Computed values

Crystal, Symmetry, System, measured, Theory, Remark, Result
Sc2CI2, "P-3m1, #164", -, -, HSEsol, -, computed E_gap 0.63 eV
intermetallic In5Sn2, "C2/m, #12", +1.5% axial strain in the [100] direction, -, DFT (PBEsol), -, average volume per atom 25.8 Å³/atom
intermetallic LaZn4Ga2, "Cmmm, #65", -, -, PET-OMat-S (machine-learned potential), -, heat of formation -0.35 eV/atom
NaAcPb2S4 (sodium actinium lead sulfide), "Cccm, #66", -, -, r2SCAN meta-GGA, -, average volume per atom 26.9 Å³/atom
B2AsP, "P-4m2, #115", -, -, GFN1-xTB (tight binding), -, C13 91.07 GPa; C33 295.4 GPa; C44 155.4 GPa; Poisson's ratio (Voigt–Reuss–Hill average) 0.177; empirical Vickers hardness estimate 19.90 GPa; longitudinal sound speed in the polycrystalline material 8.906 km s⁻¹
intermetallic NbWMn2, "Fm-3m, #225", -, -, r2SCAN meta-GGA, -, unit-cell parameter a 6.024 Å; density ρ 11.75 g/cm³; average nearest-neighbor distance ⟨dNN⟩ 2.608 Å
post-perovskite MgGeO3, -, P = 2 GPa, "MgGeO3 (Pbca) at ambient pressure: optical gap 5.68 eV (polycrystal, 295 K, diffuse reflectance)", HSE06 hybrid DFT, -, computed lowest direct bandgap 4.946 eV
Cs3KRb2O6 (cesium potassium rubidium oxide), "Imm2, #44", -, -, HSE06 hybrid DFT, -, longest Rb bond length in the first coordination shell 3.122 Å
ZrTi2PtSi4 (zirconium titanium platinum silicide), "Pm, #6", -0.8% equibiaxial strain in (001), -, r2SCAN meta-GGA, -, average volume per atom 16.0 Å³/atom
BaCuPS4, "I-4, #82", +1.5% equibiaxial strain in (001), -, DFT (PBEsol), -, average volume per atom 25.3 Å³/atom
hexagonal ZnSe, -, -1.5% axial strain in the [1-100] direction, "unstrained ZnSe (F-43m): electron mass 0.16 m_e (zone-centre band edge, estimated for 0 K)", r2SCAN meta-GGA, -, effective mass of electrons 0.13 m0
K3In2Br5 (potassium indium bromide), "I4/mmm, #139", "under biaxial strain of -3.6% in the (100) plane, other dimensions fixed", -, r2SCAN meta-GGA, -, average nearest-neighbor distance ⟨dNN⟩ 3.181 Å; shortest In–neighbor distance in the first coordination shell 3.191 Å; longest In bond length in the first coordination shell 3.248 Å
Ag3Au5Al6, Amm2, at 5 GPa, -, DFT (PBEsol), -, average volume per atom 15.6 Å³/atom
intermetallic Sr3Mg4Y, "P4/mmm, #123", -, -, SevenNet-l3i5 (machine-learned potential), -, VRH shear modulus G 10.42 GPa; E_VRH 27.54 GPa; C11 33.68 GPa; C12 23.01 GPa; C13 21.84 GPa; C33 30.57 GPa
VTi2Si2C5, "P3m1, #156", "under biaxial strain of +3% in the (11-20) plane, other dimensions fixed", -, DFT (PBEsol), -, average nearest-neighbor distance ⟨dNN⟩ 1.959 Å; shortest V–neighbor distance in the first coordination shell 1.970 Å; longest V bond length in the first coordination shell 1.996 Å
Ti2SiN, "R-3m, #166", -, -, DFT (PBEsol), -, heat of formation -1.26 eV/atom
intermetallic Fe3CoNi12, "P4/mmm, #123", -, -, r2SCAN+rVV10, -, net spin moment 1.26 μB/atom
Ag4Au4Al, Cm, +1% biaxial strain in the (001) plane, -, DFT (PBEsol), -, computed E_gap 0.00 eV
LiSb3O8, "P2_1/c, #14", -, -, TASK, -, effective mass of electrons 0.36 m0
intermetallic CoFe, "Pmma, #51", -, "CoFe (wairauite, Pm-3m): density 8.2 g/cm³", DFT (PBEsol), not the ground state, density ρ 9.601 g/cm³; average nearest-neighbor distance ⟨dNN⟩ 2.389 Å; unit-cell parameter a 3.884 Å; b-axis length 2.417 Å; cell length c 4.230 Å; average Co-site bond length (12 nearest neighbors) 2.413 Å
KDyO2 (potassium dysprosium oxide), "R-3m, #166", -, -, HSE06 hybrid DFT, -, computed E_gap 0.00 eV
Nb4W5, I4/mmm, -, -, vdW-DF-C09, -, DOS within ~0.2 eV of EF 0.571 states/eV per atom
MgCd3S2Se2, R-3m, -, -, DFT (PBEsol), -, heat of formation -0.73 eV/atom
CuTeAsSe, "R3m, #160", -, -, r2SCAN meta-GGA, -, directionally averaged hole effective mass (harmonic mean) 0.386 m0
Sc6Bi2SbS3, C2/m, on the lattice of Sc6Bi2SbSe3, -, HSE03, -, DOS within ~0.4 eV of EF 0.438 states/eV per atom
intermetallic Au3Cu, "I4/mmm, #139", -, "Au3Cu (phase not stated): formation enthalpy -16.1 kJ/mol, or -0.0417 eV/atom (298 K)", WC, -, heat of formation -0.02 eV/atom
C22H17N, "C2, #5", P = 2 GPa, -, TPSSh, -, computed lowest direct bandgap 3.490 eV
ordered Sn0.75Ge0.25Te, "P2/c, #13", +3% axial strain in the [001] direction, -, DFT-LDA, -, computed E_gap 0.00 eV
intermetallic Ag4In3Sn3, "P2/c, #13", -, -, PET-OMat-S (machine-learned potential), -, heat of formation 0.02 eV/atom
ordered BaZr0.75Ti0.25O3, "P4/mmm, #123", P = 6 GPa, -, r2SCAN meta-GGA, doubtful, directionally averaged hole effective mass (harmonic mean) 1.440 m0
SrNiO3, P63mc, "-2.25% biaxial strain in the (11-20) plane, other dimensions held", -, DFT (PBEsol), doubtful, directionally averaged hole effective mass (harmonic mean) 3.351 m0
AuSbSe, "C2/m, #12", -, -, MACE-MPA-0 (machine-learned potential), -, average volume per atom 26.6 Å³/atom